First-principles data

- Nb2MoSi6 (space group C222), (001)-oriented surface, thickness t = 13.1 Å: r²SCAN E_vac − E_F 3.9 eV
- scandium sesquitelluride (Sc2Te3), arsenic atom occupying a tellurium lattice site (6-fold site) in a sheet, 8.33% As doping: revTPSS E_vac − E_F 5.6 eV
- IrCoNiSi6 (space group P3m1), (11-20)-oriented surface, thickness t = 7.7 Å: DFT-LDA E_vac − E_F 5.0 eV
- VW (space group Cmmm), (100)-oriented surface, thickness t = 9.3 Å: GGA-PBE E_vac − E_F 4.0 eV
- pyrite-type copper disulphide, (001)-oriented surface, thickness t = 11.4 Å: r2SCAN+rVV10 E_vac − E_F 5.3 eV
- alpha-Sn (space group Fd-3m), (110) surface, 14.1 Å film, hydrogen-capped: GGA-PBE E_vac − E_F 4.5 eV
- IrCoSi2, (001) film, ~9 Å thick, outermost Ir replaced by Pt: MS2 E_vac − E_F 4.9 eV
- NbIrSi (space group Pnma), (001)-oriented surface, thickness t = 14.5 Å: DFT-LDA E_vac − E_F 4.3 eV
- Ta2WMo2 (space group Fmmm), (010)-oriented surface, thickness t = 4.6 Å: GGA-PBEsol E_vac − E_F 4.7 eV
- dhcp cobalt metal (space group P63/mmc), (0001)-oriented surface, thickness t = 6.0 Å: r²SCAN E_vac − E_F 5.1 eV; vs measured: Co (hcp, P63/mmc): work function = 5.1 eV ((0001) face, 300 K, photoemission)
- NbWSi4 (space group C2/m), (100) surface, 8.0 Å film: DFT-LDA E_vac − E_F 4.4 eV
- CsMn2P2 (space group I4/mmm), (101) surface, 7.4 Å film: DFT-LDA E_vac − E_F 3.6 eV
- L12 Pt3Mn (space group Pm-3m), (111)-oriented surface, thickness t = 4.5 Å: GGA-PBE E_vac − E_F 5.2 eV
- ScVGe4 (space group F222), (110)-oriented surface, thickness t = 4.4 Å: GGA-PBE E_vac − E_F 4.1 eV
- NiAs-type titanium monosulphide, (10-10)-oriented surface, thickness t = 5.6 Å: PBE+rVV10L E_vac − E_F 4.0 eV
- AlCu (space group P4/mmm), (110) surface, 6.0 Å film: GGA-PBEsol E_vac − E_F 4.5 eV
- NaCrSe2 (space group R-3m), (11-20)-oriented surface, thickness t = 3.7 Å: DFT-LDA E_vac − E_F 4.2 eV
- HfTiGe2Si2 (space group F222), (110) surface, 4.4 Å film: r²SCAN E_vac − E_F 4.6 eV
- bcc Fe (space group Im-3m), (111) surface, 10.5 Å film: GGA-PBE E_vac − E_F 4.0 eV; vs measured: work function = 4.81 eV ((111) face)
- HfZrC2 (space group R-3m), (11-20)-oriented surface, thickness t = 9.8 Å: GGA-PBE E_vac − E_F 3.4 eV
- L12 AuCu3 (space group Pm-3m), (111)-oriented surface, thickness t = 4.4 Å: GGA-PBE E_vac − E_F 4.9 eV
- WMoGeSi3 (space group Amm2), (010) surface, 6.9 Å film: r²SCAN E_vac − E_F 4.3 eV
- Ni2Cu5 (space group C2/m), (100) surface, 12.4 Å film: r2SCAN+rVV10 E_vac − E_F 4.6 eV
- PtNiSi2 (space group Pmn21), (100)-oriented surface, thickness t = 5.2 Å: r²SCAN E_vac − E_F 4.8 eV
- Li2Sn5 (space group P4/mbm), (100)-oriented surface, thickness t = 15.3 Å: r²SCAN E_vac − E_F 3.8 eV
- LaFe2AsN (space group Cmcm), (100)-oriented surface, thickness t = 5.8 Å: BLYP (remark: doubtful) E_vac − E_F 3.1 eV
- zirconium(IV) carbide (ZrC), (110) film, ~8 Å thick, outermost Zr replaced by Nb: GGA-PBEsol E_vac − E_F 4.3 eV
- Ti2Mo2CN (space group I-4m2), (100) surface, 6.3 Å film: DFT-LDA E_vac − E_F 3.9 eV
- WMoO6 (space group Amm2), sheet, 1 ML: GGA-PBEsol (remark: doubtful) E_vac − E_F 8.0 eV
- WMoSi4 (space group Cmmm), (010)-oriented surface, thickness t = 11.7 Å: GGA-PBEsol E_vac − E_F 4.5 eV
- Li4RhH4 (space group I4/m), (001) surface, 6.1 Å film: r²SCAN E_vac − E_F 3.1 eV
- SnP (space group I4mm), (100) surface, 9.5 Å film: GGA-PBEsol E_vac − E_F 4.9 eV